{"formula": "AgInCl4", "sg": "C2/m", "xc": "PET-OMat-S+D3(BJ) (machine-learned potential)", "frequency of the lowest Γ-point optical mode (negative values denote imaginary frequencies) [cm-1]": 31.50}
{"formula": "alpha-quartz SiO2(0001) slab", "sg": "No. 152", "case": "7.3 Å thick film", "experimental value": "SiO2 (quartz, P3121): mean surface energy = 0.78 J/m² (powder)", "xc": "PBEsol", "surface formation energy [J m⁻²]": 2.39}
{"formula": "zinc-blende GaAs(110) slab", "case": "22.4 Å thick film", "experimental value": "bulk GaAs (F-43m): band gap = 1.42 eV (300 K, bulk)", "xc": "HSE06@PBE", "calculated E_g (direct) [eV]": 1.119}
{"formula": "B2NP", "sg": "R3m", "case": "(11-20) surface, 5.8 Å film", "xc": "vdW-DF", "electron affinity χ [eV]": 4.22}
{"formula": "ScGa2In3N6", "sg": "No. 12", "xc": "PBEsol", "ε(0)": 54.7}
{"formula": "Ta3MoCo2(110) slab", "sg": "No. 42", "case": "8.6 Å thick film", "xc": "EAM (force field)", "surface formation energy [J m⁻²]": 2.25}
{"formula": "SnO", "sg": "No. 31", "experimental value": "SnO (P4/nmm): band gap = 0.7 eV", "xc": "PBE0@PBE", "calculated bandgap [eV]": 2.65}
{"formula": "CsH2AsO4", "sg": "No. 11", "xc": "PBEsol", "electron effective mass m* [m_0]": 0.52}
{"formula": "WS2", "case": "ultrathin sheet", "xc": "AM05", "ionization potential [eV]": 5.63}
{"formula": "h-TiAl2(010) slab", "case": "18.1 Å thick film", "xc": "PBEsol", "surface formation energy [J m⁻²]": 1.74}
{"formula": "zinc-blende AlAs(110) slab", "sg": "No. 216", "case": "8.1 Å thick film", "experimental value": "bulk AlAs (F-43m): band gap = 2.16 eV (approximate)", "xc": "HSE06@PBE", "calculated bandgap [eV]": 1.89}
{"formula": "VHfS4", "sg": "No. 10", "case": "ultrathin sheet, 2 monolayers", "xc": "LDA", "remark": "doubtful", "cleaving energy [J m⁻²]": 0.30}